Simulation summary

[PBEsol] LiAgAl2Se4 [I-42m], Hg substituting for Ag, 1 in 5: computed largest spacing between adjacent energy levels near the Fermi level = 1.259 eV, computed highest occupied to lowest unoccupied eigenvalue gap = 0.000 eV
[vdW-DF-C09] rutile GeO2 [P42/mnm], Pb substituting for Ge, 6.25% Pb: computed largest spacing between adjacent energy levels near the Fermi level = 0.481 eV, computed highest occupied to lowest unoccupied eigenvalue gap = 0.481 eV; vs experimental value: undoped GeO2 (rutile, P42/mnm): band gap 4.6 eV
[M06-SX] SrUO4 [R-3m], S substituting for O (10-fold site), 6.25% S: computed largest spacing between adjacent energy levels near the Fermi level = 3.663 eV, computed highest occupied to lowest unoccupied eigenvalue gap = 3.663 eV
[PBEsol0] cubic In2O3, Be dopant on an In site (site 2 of 2), 1 out of 16 (remark: doubtful: the cell isn't fully relaxed): computed largest spacing between adjacent energy levels near the Fermi level = 2.446 eV, computed highest occupied to lowest unoccupied eigenvalue gap = 2.446 eV, total spin magnetic moment of the cell = 1 Bohr magnetons, largest atomic spin magnetic moment = 0.756 Bohr magnetons; vs experimental value: In2O3 (Ia-3): optical gap 3.75 eV (undoped)
[LDA] HfGeO4 [C2/c]: computed largest spacing between adjacent energy levels near the Fermi level = 4.160 eV, computed highest occupied to lowest unoccupied eigenvalue gap = 4.160 eV
[PBEsol] In4Ga2P3As3 [Pm], Mg substituting for Ga (next to 1 As and 3 P), 1 in 4: computed largest spacing between adjacent energy levels near the Fermi level = 0.218 eV, computed highest occupied to lowest unoccupied eigenvalue gap = 0.000 eV
[OFR2] BeTe [P42/mnm], I substituting for Te, 1 in 16: computed largest spacing between adjacent energy levels near the Fermi level = 2.137 eV, computed highest occupied to lowest unoccupied eigenvalue gap = 0.000 eV; vs experimental value: undoped BeTe (zinc blende, F-43m): band gap 2.8 eV (300 K, indirect, optical reflection)
[r2SCAN+D3(BJ)] LiCa2ReO6 [C2/m], neutral antisite Re on the Li sublattice, 40 atoms/cell: computed largest spacing between adjacent energy levels near the Fermi level = 1.646 eV, computed highest occupied to lowest unoccupied eigenvalue gap = 0.000 eV
[HSE06] stannite-type Cu2HgGeS4, Fe dopant on a Ge site, 1 out of 4: computed largest spacing between adjacent energy levels near the Fermi level = 0.815 eV, computed highest occupied to lowest unoccupied eigenvalue gap = 0.000 eV, total spin magnetic moment of the cell = 4 Bohr magnetons, largest atomic spin magnetic moment = 3.735 Bohr magnetons; vs experimental value: undoped Cu2HgGeS4 (high-temperature orthorhombic, Pmn21): band gap 1.6 eV
[HSE12s] GeC [P2/m], neutral O interstitial, 32-atom cell: computed largest spacing between adjacent energy levels near the Fermi level = 0.568 eV, computed highest occupied to lowest unoccupied eigenvalue gap = 0.568 eV
[r2SCAN0] Cs4Ag2PBi [Amm2]: computed largest spacing between adjacent energy levels near the Fermi level = 2.474 eV, computed highest occupied to lowest unoccupied eigenvalue gap = 2.474 eV
[B3PW91] Ga5AlN4As2 [Cm], neutral As vacancy (next to 2 Al and 2 Ga), 36-atom cell: computed largest spacing between adjacent energy levels near the Fermi level = 0.387 eV, computed highest occupied to lowest unoccupied eigenvalue gap = 0.000 eV
[LDA] HfGe5N8 [R-3m]: computed largest spacing between adjacent energy levels near the Fermi level = 0.977 eV, computed highest occupied to lowest unoccupied eigenvalue gap = 0.977 eV
[HISS] LiBa2AgP2 [P-6m2], Pd substituting for Li, 1 in 4: computed largest spacing between adjacent energy levels near the Fermi level = 1.004 eV, computed highest occupied to lowest unoccupied eigenvalue gap = 0.000 eV
[HSE06] zircon-type LuVO4, Sc dopant on a Lu site, 1 out of 8: computed largest spacing between adjacent energy levels near the Fermi level = 4.432 eV, computed highest occupied to lowest unoccupied eigenvalue gap = 4.432 eV; vs experimental value: undoped LuVO4 (I41/amd): band gap 3.87 eV (luminescence excitation spectra)
[DD-RSH-CAM] Li2TlBiCl6 [R-3], Na substituting for Li, 1 in 6: computed largest spacing between adjacent energy levels near the Fermi level = 5.237 eV, computed highest occupied to lowest unoccupied eigenvalue gap = 5.237 eV